Simulation summary

formula	symmetry	theory	result	experiment
Ca3In2As4	C2/c	HSE06	calculated minimum direct band gap 1.31 eV; bandgap calculated with spin–orbit coupling (SOC) 1.28 eV	-
monoclinic Na4Ca2SiP4	Cc	HSE06	calculated minimum direct band gap 1.70 eV; bandgap calculated with spin–orbit coupling (SOC) 1.70 eV	-
Al2AsS4	P4/nnc	HSE06	calculated minimum direct band gap 3.02 eV; bandgap calculated with spin–orbit coupling (SOC) 2.94 eV	-
double perovskite LiSr2ReO6	Fm-3m	r2SCAN	calculated minimum direct band gap 2.21 eV; bandgap calculated with spin–orbit coupling (SOC) 2.10 eV	-
monoclinic Cs2Zn2CrTe4 (cesium zinc chromium telluride)	C2/m	HSE06	calculated minimum direct band gap 2.43 eV; bandgap calculated with spin–orbit coupling (SOC) 2.26 eV	-
rhombohedral Ni2ScAsO6	R3	r²SCAN+U	calculated minimum direct band gap 3.69 eV	-
orthorhombic LiEuBS3	Pnma	r2SCAN	calculated minimum direct band gap 0.49 eV	-
monoclinic Tl2Ta2(HP5O16)(PO4)2	P2_1/m	HSE06	calculated minimum direct band gap 4.46 eV; bandgap calculated with spin–orbit coupling (SOC) 4.22 eV; calculated direct band gap with SOC 4.38 eV	-
triclinic C12H8Br2CoN4	P-1	HSE06	calculated minimum direct band gap 3.22 eV	-
monoclinic KSbS2	P2/c	r²SCAN+rVV10	calculated minimum direct band gap 1.85 eV; bandgap calculated with spin–orbit coupling (SOC) 1.79 eV	KSbS2 (C2/c): band gap 1.67 eV (polycrystal, 300 K, database entry flagged as not calculated)
fluorite-type strontium chloride	-	GW (G0W0@r²SCAN)	calculated minimum direct band gap 8.49 eV; QP renormalization factor Z_VBM 0.81; quasiparticle weight at the conduction band minimum 0.87; bandgap calculated with spin–orbit coupling (SOC) 8.11 eV; calculated direct band gap with SOC 8.45 eV	band gap 7.5 eV, band gap 7.5 eV (Cl K and L2)
monoclinic C12H10Hg	P2_1/c	HSE06	calculated minimum direct band gap 4.86 eV; bandgap calculated with spin–orbit coupling (SOC) 4.66 eV; calculated direct band gap with SOC 4.82 eV	-
orthorhombic Fr2PtS2 (francium platinum sulfide)	Immm	HSE06	calculated minimum direct band gap 2.69 eV; bandgap calculated with spin–orbit coupling (SOC) 2.26 eV; calculated direct band gap with SOC 2.65 eV	-
monoclinic Na3UTe4 (sodium uranium telluride)	P2/c	r²SCAN+rVV10	calculated minimum direct band gap 0.73 eV; bandgap calculated with spin–orbit coupling (SOC) 0.65 eV	-
cubic Cs2PbPdF6 (cesium lead palladium fluoride)	Fm-3m	HSE06	calculated minimum direct band gap 3.27 eV	-
orthorhombic Li4UF8 (lithium uranium fluoride)	Pnma	HSE06	calculated minimum direct band gap 3.55 eV	-
rhombohedral CsNaHg2I6 (cesium sodium mercury iodide)	R-3	r²SCAN+rVV10	calculated minimum direct band gap 2.54 eV; bandgap calculated with spin–orbit coupling (SOC) 2.29 eV	-
monoclinic SrFeCmRuO6	Pc	r²SCAN+U	calculated minimum direct band gap 0.36 eV; bandgap calculated with spin–orbit coupling (SOC) 0.30 eV	-
orthorhombic BaSc2Se4 (barium scandium selenide)	Cmcm	HSE06	calculated minimum direct band gap 1.74 eV; bandgap calculated with spin–orbit coupling (SOC) 1.22 eV; calculated direct band gap with SOC 1.70 eV	-
monoclinic Cs8In2O7 (cesium indium oxide)	P2_1/c	HSE06	calculated minimum direct band gap 3.47 eV; bandgap calculated with spin–orbit coupling (SOC) 3.39 eV	-
C7H4F2O2	P21/c	HSE06	calculated minimum direct band gap 4.31 eV; bandgap calculated with spin–orbit coupling (SOC) 4.11 eV	-
rhombohedral CsKGa2H8 (cesium potassium gallium hydride)	R-3	HSE06	calculated minimum direct band gap 6.21 eV; bandgap calculated with spin–orbit coupling (SOC) 5.95 eV	-
Mg2MnSbO6	P21/m	r²SCAN+U	calculated minimum direct band gap 1.30 eV; bandgap calculated with spin–orbit coupling (SOC) 1.12 eV	-
tetragonal CsMg4Sb3 (cesium magnesium antimonide)	P4/mmm	HSE06	calculated minimum direct band gap 1.57 eV; bandgap calculated with spin–orbit coupling (SOC) 1.25 eV; calculated direct band gap with SOC 1.37 eV	-